DFT results

Calculations on Ga<sub>2</sub>CuAuO<sub>4</sub> (P-6m2) with DFT-PBEsol yield an E<sub>form</sub> of -1.3 eV/atom. Calculations on Nb<sub>3</sub>Ti<sub>2</sub>N<sub>5</sub> (I4/mmm) with BEEF-vdW (remark: doubtful: it includes the strain energy of another functional's geometry) yield an E<sub>form</sub> of -1.2 eV/atom. Calculations on ordered Ba<sub>2</sub>CaSn<sub>0.5</sub>Ge<sub>0.5</sub>Te<sub>4</sub> (C2/m) with rSCAN (remark: doubtful: it includes the strain energy of another functional's geometry) yield an E<sub>form</sub> of -1.5 eV/atom. With DFT-PBEsol, we obtain for Pd7Cu4In (P-1) an E<sub>form</sub> of -0.2 eV/atom. With DFT (LDA), we obtain for Y4CoPd (C2/c) (remark: doubtful: it includes the strain energy of another functional's geometry) an E<sub>form</sub> of -0.3 eV/atom. With DFT (r2SCAN), we obtain for CsBr<sub>3</sub> (Pnma) an E<sub>form</sub> of -1.2 eV/atom. In the lab, it shows a formation enthalpy of -432.6 kJ/mol (298.15 K, National Bureau of Standards evaluation of measurements). Calculations on Mo<sub>5</sub>Ta<sub>3</sub> (Im-3m) with DFT-PBEsol yield an E<sub>form</sub> of -0.2 eV/atom. Calculations on Cu<sub>5</sub>Pt<sub>4</sub>Co (P-1) with DFT-PBEsol yield an E<sub>form</sub> of -0.1 eV/atom. With r2SCAN+D3(BJ)-ATM+SOC, we obtain for TaTi<sub>3</sub> (Imm2) (remark: doubtful: it includes the strain energy of another functional's geometry) an E<sub>form</sub> of 0.1 eV/atom. Calculations on In<sub>2</sub>TeS<sub>4</sub> (I4/m) with DFT (r2SCAN) yield an E<sub>form</sub> of -0.5 eV/atom. Calculations on Sn<sub>6</sub>Rh<sub>4</sub>La (I-42m) with DFT-PBEsol yield an E<sub>form</sub> of -0.6 eV/atom. With DFT (r2SCAN), we obtain for Nb<sub>6</sub>ON<sub>5</sub> (I4/mmm) an E<sub>form</sub> of -1.0 eV/atom. Calculations on SnO2 (Pnma) with DFT (r2SCAN) yield an E<sub>form</sub> of -1.7 eV/atom. Measurements on SnO2 (rutile, P42/mnm) find a formation enthalpy of -138.8 kcal/mol. With r2SCAN+SOC, we obtain for Pd5PtGe3 (Amm2) an E<sub>form</sub> of -0.5 eV/atom. With DFT (r2SCAN), we obtain for In<sub>3</sub>La<sub>4</sub> (R-3) an E<sub>form</sub> of -0.6 eV/atom. With vdW-DF, we obtain for Al<sub>2</sub>Cu<sub>7</sub>Co (Pm) (remark: doubtful: it includes the strain energy of another functional's geometry) an E<sub>form</sub> of 0.0 eV/atom.